First-principles data

HSE06 hybrid DFT gives ordered Zr2Ge0.5Si0.5 (I422) a density of states within about 0.2 eV of the Fermi level of 0.394 states/eV per atom.
HSE06 hybrid DFT predicts that Zr2N2Te (P6_3/mmc) has a density of states within about 0.2 eV of the Fermi level of 0.052 states/eV per atom, a shear modulus (Hill average) of 70.59 GPa, a Young's modulus (Hill average) of 182.4 GPa, an elastic constant C11 of 241.5 GPa, an elastic constant C12 of 121.8 GPa and an elastic constant C13 of 87.74 GPa.
r2SCAN meta-GGA gives HfZr2O (Cmmm) (constrained to the HfTi2O lattice) a density of states within about 0.2 eV of the Fermi level of 0.359 states/eV per atom, a mean Fermi velocity of 5.763 10⁵ m/s, a Drude plasma energy (mean over directions) of 5.000 eV and a resistivity times mean free path, ρλ (mean over directions) of 12.82 10⁻¹⁶ Ω m².
HSE06 hybrid DFT gives Cu6SnSb (Fm-3m) a density of states within about 0.2 eV of the Fermi level of 0.284 states/eV per atom.
DFT (PBEsol) predicts that MgYCu2 (Fm-3m) has a density of states within about 0.2 eV of the Fermi level of 0.793 states/eV per atom, a mean Fermi velocity of 4.482 10⁵ m/s, a shear modulus (Hill average) of 24.94 GPa, a Young's modulus (Hill average) of 67.61 GPa, an elastic constant C11 of 110.4 GPa and an elastic constant C12 of 61.50 GPa.
BLYP gives Nb3Au2 (I4/mmm) (uniaxial [100] strain of +3%, laterally clamped) a density of states within about 0.2 eV of the Fermi level of 0.766 states/eV per atom, an energy relative to the unstrained cell of 11.22 meV/atom and a uniaxial stress, positive in tension of 5.979 GPa.
HSE12s predicts that Pt2Mo-type VNi2 (Immm) (under biaxial strain of -1.6% in the (010) plane) has a density of states within about 0.2 eV of the Fermi level of 0.572 states/eV per atom, a mean Fermi velocity of 5.333 10⁵ m/s, an energy relative to the unstrained cell of 4.101 meV/atom and a mean in-plane stress, positive in tension of -4.145 GPa.
HSE12s gives ordered W0.75Mo0.25 (Pm-3n) (remark: doubtful) a density of states within about 0.2 eV of the Fermi level of 0.236 states/eV per atom.
rev-vdW-DF2 gives TiCu2Sn (P4/mmm) (constrained to the TiCu2Ge lattice) a density of states within about 0.2 eV of the Fermi level of 0.628 states/eV per atom and a mean Fermi velocity of 3.493 10⁵ m/s.
r2SCAN meta-GGA gives Mn2FeAl3 (P4/mmm) (applied [001]–[110] shear of +2.25%) a density of states within about 0.2 eV of the Fermi level of 0.489 states/eV per atom, a spin polarisation near the Fermi level of -34.82 %, a largest spin moment on one atom of 2.768 μB, an energy relative to the unstrained cell of 29.00 meV/atom and a shear stress of 2.768 GPa.
WC gives CuAg3 (Pm-3m) (constrained to the PdAg3 lattice) a density of states within about 0.2 eV of the Fermi level of 0.269 states/eV per atom.
SG4 gives TaRuCo (P6_3/mmc) (9 GPa) a density of states within about 0.2 eV of the Fermi level of 0.640 states/eV per atom.
HSE06 hybrid DFT gives TiV4W (F-43m) (+2% biaxial strain in the (001) plane) (remark: doubtful: the cells may differ in a second way, such as a distortion that only some of them made, so their differences needn't come from the stated change) a density of states within about 0.2 eV of the Fermi level of 0.591 states/eV per atom, an energy relative to the unstrained cell of -3.922 meV/atom and a mean in-plane stress, positive in tension of 2.343 GPa.
HSE06 hybrid DFT predicts that Ca4TeSI2 (P2/m) (constrained to the Ba4TeSI2 lattice) has a density of states within about 0.2 eV of the Fermi level of 0.357 states/eV per atom.
mBEEF gives Ti2CSi MAX phase (under biaxial strain of +1.5% in the (0001) plane) (remark: doubtful) a density of states within about 0.2 eV of the Fermi level of 0.377 states/eV per atom.
DFT-LDA gives Co2FeAl (Fm-3m) (-3% biaxial strain in the (001) plane) a density of states within about 0.2 eV of the Fermi level of 0.692 states/eV per atom, a mean Fermi velocity of 2.848 10⁵ m/s, a spin polarisation near the Fermi level of -38.14 %, a largest spin moment on one atom of 2.508 μB, an energy relative to the unstrained cell of 16.17 meV/atom and a mean in-plane stress, positive in tension of -5.848 GPa. In experiments on CoFe0.5Al0.5 (Pm-3m), the ordered moment is 2.68 μB (film, 10 nm, for Fe, 300 K, XMCD sum rules).
DFT-LDA gives CeFeGe3 (I4mm) (uniaxial strain ε = -1% along [001]) (remark: doubtful: the average over energy may be far from the value at the Fermi level itself, and can even change the other way) a density of states within about 0.2 eV of the Fermi level of 1.206 states/eV per atom.
HSE06 hybrid DFT predicts that Al4PN2Sb (Pm) has a density of states within about 0.2 eV of the Fermi level of 0.097 states/eV per atom.
DFT (PBEsol) gives Nb2CN (Pmma) a density of states within about 0.2 eV of the Fermi level of 0.460 states/eV per atom.
HSE06 hybrid DFT predicts that ScHfZnIn (P4mm) has a density of states within about 0.2 eV of the Fermi level of 0.539 states/eV per atom and a mean Fermi velocity of 2.851 10⁵ m/s.
WC predicts that TaMo (C2/m) has a density of states within about 0.2 eV of the Fermi level of 0.652 states/eV per atom.
DFT-LDA gives SrMgZn (P4/nmm) a density of states within about 0.2 eV of the Fermi level of 0.650 states/eV per atom.
mTASK gives dimanganese arsenide (P4/nmm) a density of states within about 0.2 eV of the Fermi level of 0.529 states/eV per atom, a spin polarisation near the Fermi level of -45.61 % and a largest spin moment on one atom of 4.310 μB. As measured, it has an ordered moment of 3.5 μB (for Mn, neutron powder diffraction).
r2SCAN meta-GGA predicts that Rh5Cd (P4/mmm) (-1.2% uniaxial strain along [110]) has a density of states within about 0.2 eV of the Fermi level of 1.250 states/eV per atom, an energy relative to the unstrained cell of 1.641 meV/atom and a uniaxial stress, positive in tension of -2.977 GPa.
WC gives V2CGe (P6_3/mmc) a density of states within about 0.2 eV of the Fermi level of 0.671 states/eV per atom.
r2SCAN meta-GGA gives ScCu4Cd (F-43m) (under biaxial strain of +2.4% in the (110) plane) a density of states within about 0.2 eV of the Fermi level of 0.477 states/eV per atom, an energy relative to the unstrained cell of 11.54 meV/atom and a mean in-plane stress, positive in tension of 5.129 GPa.
DFT-LDA predicts that PtNiGe2Si2 (R-3m) (uniaxial [0001] strain of +2.4%, laterally clamped) has a density of states within about 0.2 eV of the Fermi level of 0.352 states/eV per atom.
HSE03 predicts that Ir3Pd (R-3m) has a density of states within about 0.2 eV of the Fermi level of 0.833 states/eV per atom and a mean Fermi velocity of 6.078 10⁵ m/s.
AM05 predicts that Ir2In2B (Immm) (1.5 GPa) has a density of states within about 0.2 eV of the Fermi level of 0.319 states/eV per atom.
N12 gives ordered Tl2Sb0.5As0.5Bi (I-4) a density of states within about 0.2 eV of the Fermi level of 0.203 states/eV per atom.
r²SCAN+D3(BJ) gives A15 V3Ir (under biaxial strain of +1.2% in the (111) plane) a density of states within about 0.2 eV of the Fermi level of 0.520 states/eV per atom, an energy relative to the unstrained cell of 5.055 meV/atom and a mean in-plane stress, positive in tension of 5.026 GPa.
HSE06+D3(BJ) predicts that NbWSSe3 (P3m1) (4 GPa) has a density of states within about 0.2 eV of the Fermi level of 0.331 states/eV per atom.